{"formula": "AuAg2SiSe4", "sg": "I-42m", "xc": "r2SCAN+SOC", "density of states N(E) averaged over approximately EF ± 0.4 eV [states/eV per atom]": 0.468}
{"formula": "SiTe", "case": "Ga_{Si} center in a sheet, 1 in 18", "xc": "mTASK", "remark": "doubtful", "WF [eV]": 4.39}
{"formula": "Ti2PtSi2", "sg": "P4/mbm", "case": "neutral Ti-on-Pt antisite, 30-atom cell, from the pure elements", "xc": "OFR2", "remark": "doubtful: it includes the strain energy of another functional's geometry", "defect formation enthalpy ΔHf [eV]": 1.26}
{"formula": "rutile-type CaCl2", "case": "Y_{Ca} center, 1 in 8", "xc": "DFT (PBEsol)", "computed largest eigenvalue gap in the neighborhood of the Fermi level [eV]": 4.722, "computed gap between the highest occupied and lowest unoccupied levels [eV]": 0.117, "experimental value": "undoped CaCl2 (Pnnm): band gap = 10.5 eV (single crystal, XPS and quantum yield)"}
{"formula": "Ba2Au3Ge", "sg": "Pmm2", "xc": "TM", "density of states N(E) averaged over approximately EF ± 0.4 eV [states/eV per atom]": 0.523}
{"formula": "Pb2SnSe3 (lead tin selenide)", "sg": "Cmmm", "case": "(100) surface, 9.1 Å film", "xc": "hybrid DFT (HSE06)", "computed band gap [eV]": 0.82, "experimental value": "Pb2SnSe3 (alloy, Fm-3m): band gap = 0.1 eV (film, doped, 2 K, infrared Landau-level magneto-spectroscopy)"}
{"formula": "PbSnSe2 (lead tin selenide)", "sg": "Cmmm", "case": "(100) surface, 10.6 Å film", "xc": "hybrid DFT (HSE06)", "remark": "doubtful: it includes the strain energy of another functional's geometry", "surface energy [J/m²]": 0.40}
{"formula": "MoSSe", "sg": "R3m", "case": "sheet, 1 layer", "xc": "DFT (LDA)", "remark": "doubtful", "ionization potential [eV]": 6.25}
{"formula": "HfTaSi (hafnium tantalum silicide)", "case": "(100) surface slab, about 11 Å thick (on the ordered crystal's own axes)", "xc": "hybrid DFT (HSE06)", "computed band gap [eV]": 0.00}
{"formula": "FeCo2 intermetallic", "sg": "C2/m", "case": "(110) surface, 10.2 Å film", "xc": "DFT (PBEsol)", "WF [eV]": 4.45}
{"formula": "Mn2CoAl intermetallic", "sg": "F-43m", "case": "W_{Co} center, 1 in 8", "xc": "DFT (PBEsol)", "remark": "doubtful", "computed gap between the highest occupied and lowest unoccupied levels [eV]": 0.000}
{"formula": "WMoO6", "sg": "Pm", "case": "sheet, 2 layers", "xc": "rev-vdW-DF2", "remark": "doubtful", "CBM depth below vacuum [eV]": 7.21}
{"formula": "Pt5Ag6 intermetallic", "case": "(100) surface slab, about 9 Å thick ({211} on the underlying cubic axes), with Pd for the outermost Pt", "xc": "vdW-DF-cx", "WF [eV]": 4.83}
{"formula": "LiMgCl2Br", "sg": "P21/m", "case": "neutral V_{Li} center, 30-atom cell", "xc": "hybrid DFT (HSE06)", "net spin magnetisation per cell [μB]": 1}
{"formula": "Li4MgZnCd2As4", "sg": "I-42m", "xc": "BEEF-vdW", "ΔHf [eV/atom]": -0.54}
{"formula": "BeOsSi (beryllium osmium silicide)", "sg": "I4mm", "xc": "hybrid DFT (HSE06)", "computed band gap [eV]": 1.22}